| formula | space group | case | measured | functional | remark | result |
|---|---|---|---|---|---|---|
| Al7Ba2Si | P-4m2, no. 115 | - | - | r²SCAN | - | V/N 23.3 Å^3/atom |
| TeO2 | Fdd2 | +2% uniaxial strain along [010] | unstrained TeO2 (alpha-TeO2 (paratellurite), P41212): smallest direct gap 3.79 eV (powder, diffuse reflectance spectroscopy) | LDA | - | calculated minimum direct band gap 3.759 eV |
| ordered Ga0.125Al0.875N | Cmmm, no. 65 | +2% (001) biaxial strain | - | r²SCAN | - | length of lattice vector a 5.857 Å; length of lattice vector b 16.57 Å; lattice parameter c 2.856 Å; crystallographic density D_x 4.442 g/cc; mean distance to the closest neighbouring atom 2.038 Å; minimum first-shell distance around Al 2.010 Å |
| Al2AgO3Cl | Cm, no. 8 | - | - | optB88-vdW | - | calculated bandgap energy 1.82 eV |
| CsPbSbBr6 | P312 | - | - | GGA-PBEsol | - | one-third of the trace of the high-frequency dielectric tensor 3.686; isotropically averaged refractive index n(λ → ∞) 1.920; birefringence n_∥ − n_⊥ relative to the optic axis -0.242 |
| Ag4BaSb2 | R-3m, no. 166 | - | - | GGA-PBEsol | - | V/N 23.6 Å^3/atom |
| alpha-germanium telluride | - | - | optical gap 0.8 eV (crystalline, approximate absorption edge, probably Burstein-shifted above the true gap) | TPSSh | - | calculated bandgap energy 0.85 eV |
| AgSF6 | Fm-3m, no. 225 | - | - | GGA-PBEsol | - | VRH Poisson's ratio 0.380 |
| A15 vanadium-gallium | - | - | - | PET-OMat-S (machine-learned potential) | - | E_form -0.17 eV atom⁻¹ |
| SbNS2F6 | C2/m, no. 12 | under 2 GPa pressure | - | TASK | - | calculated bandgap energy 3.00 eV |
| Ca2LiSbO | P4/mmm, no. 123 | - | - | MACE-MPA-0 (machine-learned potential) | - | compression modulus 57 GPa |
| CuAgRhTa | F-43m, no. 216 | - | - | PET-OMat-S (machine-learned potential) | without LO-TO splitting | highest phonon wavenumber at q = 0 (without LO–TO splitting) 178 cm^-1 |
| Mg4KSb3 | R-3m, no. 166 | +1% (0001) biaxial strain | - | WC | - | strain energy per atom 1.619 meV per atom; mean in-plane stress (negative in compression) 0.812 GPa |
| InCu2Sb2 | P-3m1, no. 164 | - | - | HSE | - | calculated bandgap energy 0.00 eV |
| GaIn4P2As3 | Imm2 | +1% biaxial strain in the (001) plane | - | LDA | - | strain energy per atom 1.399 meV per atom; mean in-plane stress (negative in compression) 0.875 GPa |
| CuLaSi2 | R-3m, no. 166 | - | - | GGA-PBEsol | - | compression modulus 101 GPa |
| FeHf4 | I4/m, no. 87 | under 6 GPa pressure | - | GGA-PBEsol | - | net magnetization 0.04 Bohr magnetons per atom |
| InAgAuPd | I-4m2, no. 119 | (100) biaxial strain, ε_∥ = -3.6%, ε_⊥ = 0 | - | HSE | - | average DOS within approximately ±0.2 eV of the Fermi level 0.279 states/eV per atom; avg. Fermi velocity v_F 12.78 10⁵ m/s; strain energy per atom 42.07 meV per atom; mean in-plane stress (negative in compression) -12.04 GPa |
| GaPdCaSr | Amm2, no. 38 | - | - | AM05 | - | E_form -0.51 eV atom⁻¹ |
| In6Te5S | Cm, no. 8 | - | - | r2SCAN+D3(BJ) | - | E_form -0.49 eV atom⁻¹ |
| CoV2 | I4/mcm, no. 140 | - | - | GGA-PBEsol | - | elastic stiffness c33 401.8 GPa; elastic stiffness c44 74.15 GPa; VRH Poisson's ratio 0.357; v_L (polycrystal) 6.624 km/s; shear sound speed (polycrystalline) 3.127 km/s; Debye temperature from elastic constants 455.0 K |
| PtPd5 | P4/mmm, no. 123 | - | - | EAM (force field) | - | G_VRH 55.76 GPa; Young's modulus (Voigt–Reuss–Hill average) 154.0 GPa; elastic stiffness c11 309.6 GPa; elastic stiffness c12 150.6 GPa; elastic stiffness c13 191.4 GPa; elastic stiffness c33 255.7 GPa |
| ZnMg3STe3 | Pmm2, no. 25 | - | - | GGA-PBEsol | - | compression modulus 44 GPa |
| AuBaSi | P-6m2, no. 187 | - | - | LDA | - | average DOS within approximately ±0.2 eV of the Fermi level 0.755 states/eV per atom; avg. Fermi velocity v_F 4.060 10⁵ m/s |